Task: estimate the r2SCAN result for Na2SrPbI6 in R3.
Answer: crystal density 4.351 g/cc, mean distance to the closest neighbouring atom 3.195 Å, lattice parameter a 8.108 Å, lattice constant c 22.17 Å and mean distance between the iodine site and the 4 closest atoms 3.252 Å

Q: What does WC give for Ca2PdAu in Fm-3m?
A: The average DOS within approximately ±0.2 eV of the Fermi level is 0.474 states/eV per atom and the average v_F is 6.684 10⁵ m/s.

Task: estimate the HSE12s result for CaMgRh2N2 in P4/mmm.
Answer: bulk modulus B 123 GPa

Q: What does PBEsol give for IrRu in R-3m?
A: The ΔE_f is -0.01 eV per atom.

Task: estimate the PBEsol result for TiIrRhPt in Pmmm (uniaxial strain ∥ [100]: +1.5%).
Answer: average DOS within approximately ±0.2 eV of the Fermi level 0.504 states/eV per atom, average v_F 5.191 10⁵ m/s, strain energy per atom 3.168 meV per atom and uniaxial stress (tension positive) 4.749 GPa

Q: What does HSE06+D3(BJ) give for PtTiNb2S8 in P3m1?
A: The mean atomic volume is 18.0 Å3/atom.

Task: estimate the r2SCAN+D3(BJ) result for CaAgSeCl in R-3m.
Answer: lowest ω_opt(Γ) (< 0 if imaginary) 49.89 1/cm

Q: What does SevenNet-0 (machine-learned potential) give for BaBS3 in P1?
A: The bulk modulus B is 20 GPa.

Q: What does OFR2 give for MgSn5 in P-62m (uniaxial strain ∥ [0001]: +1.5%)?
A: The mean atomic volume is 25.5 Å3/atom.

Task: estimate the r2SCAN+D3(BJ) result for CdZn2HgSeTe3 in Cm ((001) plane strained biaxially by +2%).
Answer: mean atomic volume 30.1 Å3/atom

Q: What does r2SCAN+D4 give for Mg2Zn2STe3 in Pmm2?
A: The lowest ω_opt(Γ) (< 0 if imaginary) is 48.34 1/cm, the mean clamped-ion dielectric constant is 5.975 and the n_avg (long-wavelength limit, mean over directions) is 2.444.

Q: What does r2SCAN+SOC give for Pb3Hg2ZnS6 in P3m1?
A: The theoretical band gap E_g is 0.65 eV.

Q: What does PBEsol give for lithium hafnate in C2/m?
A: The highest phonon frequency at q = 0 for the cell used in the calculation is 649.7 1/cm.

Experimentally, PbO2 (P42/mnm) has a highest zone-centre phonon of 653 cm⁻¹ (Raman).
Task: estimate the r2SCAN result for pyrite-type PbO2 in Pa-3 (remark: without LO-TO splitting).
Answer: highest phonon wavenumber at q = 0 (without LO–TO splitting) 556 1/cm

Task: estimate the HSE06 result for NbMoV4 in I-4m2.
Answer: average DOS within approximately ±0.4 eV of the Fermi level 0.431 states/eV per atom, highest phonon frequency at q = 0 for the cell used in the calculation 410.2 1/cm and mixing enthalpy with respect to Fd-3m NbV2 and Fd-3m MoV2 -48.42 meV per atom

When unstrained BaTiO3 (tetragonal, P4mm) is measured, the smallest direct gap is 3.13 eV (single crystal, 298 K, from k^2 extrapolation, optical absorption edge).
Q: What does LDA+U give for orthorhombic perovskite barium titanate (shear strain of +4.5% between the [010] and [001] directions) (remark: doubtful: the cell may not be fully relaxed)?
A: The theoretical smallest direct gap is 2.852 eV.